Q: What does r2SCAN give for Mo2Ru3W3 in Pm (at a pressure of 15 GPa)?
A: The cell parameter a is 5.399 Å, the b-axis lattice constant is 4.355 Å, the c lattice constant is 5.399 Å, the mass density is 15.03 g/cc, the avg. NN distance rNN is 2.613 Å and the minimum first-shell distance around W is 2.580 Å.

Task: estimate the r2SCAN+D3(BJ) result for C3H20N4O10 in Fmm2.
Answer: cell parameter a 6.975 Å, b-axis lattice constant 15.76 Å, c lattice constant 10.49 Å, mass density 1.568 g/cc and avg. NN distance rNN 1.091 Å
In experiments on C3H20N4O10 (Fmm2), a = 7.192, b = 15.891, c = 10.491 Å (diffraction, on the paper's own axes).

Task: estimate the r2SCAN result for CoScSi2Ta in C2/m (at a pressure of 2 GPa).
Answer: cell parameter a 9.468 Å, b-axis lattice constant 3.862 Å, c lattice constant 9.070 Å, mass density 7.790 g/cc, avg. NN distance rNN 2.394 Å and minimum first-shell distance around Co 2.210 Å

Task: estimate the r2SCAN+D3(BJ) result for S6Se2VW3 in P3m1 (at a pressure of 2 GPa).
Answer: cell parameter a 3.182 Å, c lattice constant 24.32 Å, mass density 7.421 g/cc, avg. NN distance rNN 2.404 Å, minimum first-shell distance around S 2.327 Å and maximum first-shell S–neighbour separation r_max 2.405 Å

Task: estimate the PBEsol result for TaCo2Al in Fm-3m.
Answer: cell parameter a 5.899 Å, mass density 10.54 g/cc, avg. NN distance rNN 2.555 Å, minimum first-shell distance around Co 2.555 Å and maximum first-shell Co–neighbour separation r_max 2.555 Å
In experiments on TaCo2Al (Fm-3m), a = 5.93 Å (298 K).

Task: estimate the r2SCAN+D3(BJ) result for AsSe in P21/c (uniaxial strain ε = +2% along [010]).
Answer: cell parameter a 6.726 Å, b-axis lattice constant 14.12 Å, c lattice constant 9.935 Å, mass density 4.722 g/cc, avg. NN distance rNN 2.386 Å and minimum first-shell distance around As 2.379 Å
Experiment gives AsSe (P21/c) a = 6.73 Å (single crystal, single-crystal X-ray diffraction, on the paper's own axes). Experiment gives unstrained AsSe (monoclinic, P21/c) a density of 4.811 g/cm³.

Task: estimate the HSE06+D3 result for C6H8N2 in P21/c.
Answer: cell parameter a 5.600 Å, b-axis lattice constant 4.987 Å, c lattice constant 10.62 Å, mass density 1.261 g/cc, avg. NN distance rNN 1.149 Å and angle between the a and c axes of the conventional cell 106.3 deg

Task: estimate the r2SCAN result for F5Rb2Ti in P4/mmm.
Answer: cell parameter a 6.237 Å, c lattice constant 3.980 Å, mass density 3.365 g/cc and avg. NN distance rNN 2.214 Å